First-principles data

At the DFT (r2SCAN) level, SnNi6Ca2C (R-3m, no. 166) shows a density of states within about 0.2 eV of the Fermi level of 0.502 states/eV per atom.

According to hybrid DFT (HSE06), Zr2VCo2Cu (P21/m) (remark: doubtful: it includes the strain energy of another functional's geometry) has an energy relative to the C2/m order of -30.12 meV/atom.

According to PET-OMat-S (machine-learned potential), InAuAg2 (P4/mmm, no. 123) has an elastic constant C44 of 20.67 GPa and a Poisson's ratio (Hill average) of 0.411.

According to r2SCAN+SOC, Ti3HfSiC2 (Cmcm, no. 63) has a formation energy of -0.91 eV/atom.

At the PBEsol+DMFT level, MoZr2Si2 (P4/mbm, no. 127) shows a largest lasting moment of a d shell in the paramagnet of 0.098 μB, a largest instantaneous moment of a d shell of 1.746 μB and a mass enhancement of the quasiparticles of 1.062.

According to DFT (PBEsol), CuIn2Co2 (R3m, no. 160) (constrained to the Co2Ag2Cu lattice) has a density of states within about 0.2 eV of the Fermi level of 1.051 states/eV per atom, a spin polarisation near the Fermi level of -59.42 % and a largest spin moment on one atom of 1.379 μB.

At the DFT (PBEsol) level, Cu4Ni3Ru (Cmm2, no. 35) (sheared by +3.38% between the [010] and [100] axes) shows a magnetic moment of 0.13 μB/atom.

In experiments on Sb (R-3m), the volume is 30.14 Å³/atom (diffraction). At the BEEF-vdW level, antimony (C2/m, no. 12) shows a volume of 33.7 Å³/atom.